{"formula": "NaNO2", "sg": "Imm2", "xc": "MACE-MPA-0+D3(BJ) (machine-learned potential)", "lowest optical phonon frequency at Γ (imaginary shown as negative) [cm-1]": 137.6}
{"formula": "GeSi7", "sg": "Amm2, No. 38", "case": "under uniaxial strain of +1% in the [001] direction, other dimensions fixed", "xc": "CHGNet 0.3.0 (machine-learned potential)", "lowest optical phonon frequency at Γ (imaginary shown as negative) [cm-1]": 95.75}
{"formula": "InAlAsSb", "sg": "Pmm2, No. 25", "case": "under biaxial strain of +1.5% in the (100) plane, other dimensions fixed", "xc": "SevenNet-0+D3(BJ) (machine-learned potential)", "lowest optical phonon frequency at Γ (imaginary shown as negative) [cm-1]": 72.24}
{"formula": "NiZnSn2", "sg": "P-3m1, No. 164", "xc": "r²SCAN", "lowest optical phonon frequency at Γ (imaginary shown as negative) [cm-1]": 116.8}
{"formula": "Ge5Si3", "sg": "P3m1, No. 156", "case": "under uniaxial strain of -3.6% in the [0001] direction, other dimensions fixed", "xc": "PBEsol", "lowest optical phonon frequency at Γ (imaginary shown as negative) [cm-1]": 46.01}
{"formula": "tetragonal PbTiO3", "sg": "P4mm, No. 99", "case": "biaxially strained by +1% in the (001) plane", "experiment": "unstrained PbTiO3 (P4mm): electronic permittivity 7 (300 K), refractive index 2.668 (ceramic, at 633 nm, 300 K, ellipsometry)", "xc": "PBEsol", "lowest optical phonon frequency at Γ (imaginary shown as negative) [cm-1]": 73.65, "mean electronic dielectric constant ε_∞": 7.385, "direction-averaged n(0)": 2.717}
{"formula": "MoS2", "case": "sheet", "xc": "revPBE+SOC", "lowest optical phonon frequency at Γ (imaginary shown as negative) [cm-1]": 272.8}
{"formula": "hcp Sc", "sg": "P63/mmc", "xc": "r²SCAN", "lowest optical phonon frequency at Γ (imaginary shown as negative) [cm-1]": 127.8}